{"compound": "BaSrTi2O6", "space_group": "I4mm", "system": "+2% biaxial strain in the (100) plane, other dimensions held", "method": "DFT (PBEsol)", "mean nearest-neighbor separation [Å]": 2.079, "shortest Ti–neighbor distance in the first coordination shell [Å]": 1.834, "distance from Ti to its farthest first-shell neighbor [Å]": 2.229}
{"compound": "B1 LiBr", "system": "P = 1.5 GPa", "method": "DFT (PBE)", "effective mass of electrons [m0]": 0.34}
{"compound": "Ru3Co", "space_group": "P-6m2", "system": "+2% biaxial strain in the (0001) plane, other dimensions held", "method": "DFT (PBEsol)", "remark": "doubtful", "density of states within about 0.2 eV of the Fermi energy [states/eV per atom]": 1.277, "mean Fermi velocity ⟨v_F⟩ [10⁵ m/s]": 3.430, "ΔE vs. the undeformed cell [meV atom⁻¹]": 28.11, "mean in-plane stress σ_∥ (positive = tensile) [GPa]": 15.52}
{"compound": "intermetallic ZrCoBi", "space_group": "F-43m", "system": "under uniaxial strain of -1.5% in the [001] direction, other dimensions fixed", "method": "DFT (PBEsol)", "ΔE vs. the undeformed cell [meV atom⁻¹]": 3.749, "stress along the uniaxial loading direction (positive for tension) [GPa]": -4.160}
{"compound": "intermetallic ZrAl", "space_group": "P4/mmm", "system": "+1.6% [001] uniaxial strain", "method": "r2SCAN meta-GGA", "atomic volume [Å3/atom]": 19.3}
{"compound": "lead selenide PbSe", "system": "freestanding sheet, biaxially strained in plane by +1.2%", "method": "r2SCAN meta-GGA", "conduction band minimum below the vacuum level [eV]": 3.02}
{"compound": "IrWO5", "space_group": "Amm2", "system": "-1% uniaxial strain along [010]", "method": "PET-MAD-S 1.6 (machine-learned potential)", "ΔE vs. the undeformed cell [meV atom⁻¹]": 1.499, "stress along the uniaxial loading direction (positive for tension) [GPa]": -3.674}
{"compound": "orthorhombic GeS", "space_group": "Pnma", "system": "-2% [010] uniaxial strain", "method": "rev-vdW-DF2", "a-axis length [Å]": 10.57, "lattice parameter b [Å]": 3.613, "unit cell dimension c [Å]": 4.357, "mass density [g/cm^3]": 4.178, "mean nearest-neighbor separation [Å]": 2.448, "shortest Ge–neighbor distance in the first coordination shell [Å]": 2.448, "expt.": "GeS (Pnma): a = 10.47, b = 3.641, c = 4.297 Å (diffraction, on the paper's own axes); unstrained GeS (orthorhombic, B16 type, Pnma): density 4.2 g/cm³"}
{"compound": "fcc Ni", "method": "DFT (PBEsol)", "bulk modulus [GPa]": 228, "expt.": "bulk modulus 177.3 GPa (soft)"}
{"compound": "lanthanum silver oxide LaAgO2", "space_group": "P-6m2", "system": "(0001) biaxial strain, ε = -3%", "method": "DFT (PBE)", "lattice strain Δd/d_0 of the (0001) planes [%]": 2.154}
{"compound": "MgSnN2", "space_group": "P3m1", "system": "-0.8% biaxial strain in the (11-20) plane", "method": "DFT (PBE)", "atomic volume [Å3/atom]": 14.3}
{"compound": "Sn7Si", "space_group": "P3m1", "method": "PET-OMAD-S (machine-learned potential)", "VRH shear modulus G [GPa]": 18.94, "Hill-averaged Young's modulus [GPa]": 49.56, "stiffness matrix element C11 [GPa]": 69.09, "stiffness matrix element C12 [GPa]": 31.48, "stiffness matrix element C13 [GPa]": 27.04, "stiffness matrix element C33 [GPa]": 79.27}
{"compound": "barium zirconium titanium oxide Ba2ZrTiO6", "space_group": "P4mm", "system": "same cell size and shape as Pb2ZrTiO6", "method": "DFT (PBE)", "minimum optical phonon frequency ω_min at the Γ point (imaginary modes negative) [cm-1]": -83.42, "mean clamped-ion dielectric constant": 5.132, "mean long-wavelength refractive index": 2.265, "n_e − n_o": -0.134}
{"compound": "cesium lead tin bromide CsPbSnBr5", "space_group": "Fmmm", "method": "r2SCAN meta-GGA", "remark": "doubtful: it includes the strain energy of another functional's geometry", "ΔE_f [eV atom⁻¹]": -1.37}
{"compound": "diamond-cubic Ge", "space_group": "Fd-3m", "method": "DFT (PBE)", "relative total energy (P43212 phase taken as zero) [meV atom⁻¹]": -135.9}
{"compound": "ZrTe2", "system": "sheet, +1.5% biaxial strain in its plane", "method": "PET-OMAD-S (machine-learned potential)", "remark": "without LO-TO splitting", "highest Γ-point phonon frequency [cm-1]": 219}